Calculated properties

compound  symmetry  case  experiment  theory  remark  result
WNi2Cu  Fm-3m, No. 225  -  -  GGA-PBE  -  calculated energy gap 0.00 eV
Hg2PCl  P3m1, No. 156  -  -  LDA  -  electronic density of states near the Fermi level (within about 0.2 eV) 0.153 states/eV per atom
W2Mo2S7Se  P3m1, No. 156  -  -  rev-vdW-DF2  -  mean atomic volume 18.3 Å^3/atom
Y2BiO2  I4/mmm, No. 139  +1.5% isotropic strain within the (001) plane  -  r²SCAN  -  minimum optical phonon frequency ω_min at the Γ point (imaginary modes negative) 54.00 1/cm
NaCdP  P6_3mc, No. 186  -  -  LDA  -  minimum optical phonon frequency ω_min at the Γ point (imaginary modes negative) 31.83 1/cm
Pb2ZrGeO6  Amm2, No. 38  -  -  r2SCAN+rVV10  -  hole effective mass m_h* harmonically averaged over directions 0.544 m_e; arithmetic mean of the Voigt and Reuss shear moduli 48.82 GPa; modulus of elasticity (Hill average) 127.7 GPa; Poisson's ratio from the Hill-averaged bulk and shear moduli 0.308; longitudinal wave velocity of the polycrystalline aggregate 4.610 km s⁻¹
CdZnTe2  P-4m2, No. 115  +1.2% isotropic strain within the (110) plane  -  r²SCAN  -  hole effective mass m_h* harmonically averaged over directions 0.212 m_e; strain energy E_s 1.478 meV atom⁻¹; mean in-plane stress (negative in compression) 0.608 GPa
Li2MnSiO4  Fmm2, No. 42  -1% isotropic strain within the (100) plane  unstrained Li2MnSiO4 (Pmn21): volume 10.52 Å³/atom (295 K, diffraction)  GGA-PBEsol  -  mean atomic volume 10.2 Å^3/atom
CoNiZnF6  P42nm  -  -  r²SCAN  -  largest atomic spin magnetic moment 2.760 μB
rock-salt SrO  -  -  band gap 6.0 eV  PBE+D3  -  calculated energy gap 3.27 eV
Si2CGe  P3m1  -0.5% biaxial strain in the (0001) plane  -  GFN1-xTB (tight binding)  -  electronic density of states near the Fermi level (within about 0.4 eV) 0.125 states/eV per atom
MnFe2Ni  C2/m, No. 12  -1% isotropic strain within the (001) plane  -  GGA-PBEsol  doubtful  longest Ni–X distance (X = first-shell neighbor) 2.454 angstrom; (001) out-of-plane strain 0.716 %
Cd2Hg2ZnTe5  R3m, No. 160  +1.5% isotropic strain within the (0001) plane  -  GGA-PBEsol  -  mean atomic volume 34.5 Å^3/atom
Co2P  Fm-3m, No. 225  using the Rh2P cell parameters  -  GGA-PBE  -  total magnetic moment per atom 0.00 μB per atom
Ga5B2N7  R3m  -  -  GGA-PBEsol  -  ΔH_f -0.52 eV atom⁻¹
Cu2In3Sn  Amm2, No. 38  P = 3 GPa  -  r²SCAN  -  electronic density of states near the Fermi level (within about 0.2 eV) 0.351 states/eV per atom